First-principles data

Calculations on a Sc-on-Ti substitution (site 2 of 3) in C2 Si1 Ti1 (space group #156) (substitution level 1/9) with PBE (remark: doubtful) yield a M<sub>tot</sub> per cell of 0.380 Bohr magnetons and a largest atomic spin magnetic moment of 0.044 Bohr magnetons. As measured, bulk Zr (P63/mmc) has a band gap of 0 eV (a metal, no gap). Calculations on the (10-10) surface of alpha-Zr (space group P63/mmc) (11.0 Å film) with r2SCAN yield a calculated E<sub>g</sub> of 0.00 eV. With PBEsol, we obtain for a (100)-oriented surface of Al2 Co1 Ni1 (space group #4) (4.6 Å thick) a vacuum work function of 4.70 eV. Calculations on a (111)-oriented surface of Si (elemental silicon) (H-passivated thin film, t = 6.3 Å) with LDA (remark: doubtful: it includes the strain energy of another functional's geometry) yield an E<sub>surf</sub> with the bulk solid and H<sub>2</sub> molecules as reference states of 0.100 J/m^2. Calculations on Al1 Ga2 In1 O6 (space group #8) with SevenNet-l3i5 (machine-learned potential) yield a mean atomic volume of 11.6 Å3/atom. With LDA, we obtain for a neutral I vacancy in LiIO<sub>3</sub> (lithium iodate) (space group #143) (30-atom supercell) (remark: doubtful) a M<sub>tot</sub> per cell of 0.002 Bohr magnetons and a largest atomic spin magnetic moment of 0.000 Bohr magnetons. With LDA, we obtain for a neutral Ga vacancy (next to 4 P) in Al1 As1 Ga2 P2 (space group #156) (pure-element reservoirs, 24-atom supercell) (remark: doubtful) a formation energy of 4.15 eV. Calculations on a neutral La vacancy in anti-ThCr2Si2-type La<sub>2</sub>BiO<sub>2</sub> (pure-element reservoirs, 25-atom supercell) with r2SCAN yield a formation energy of 7.33 eV.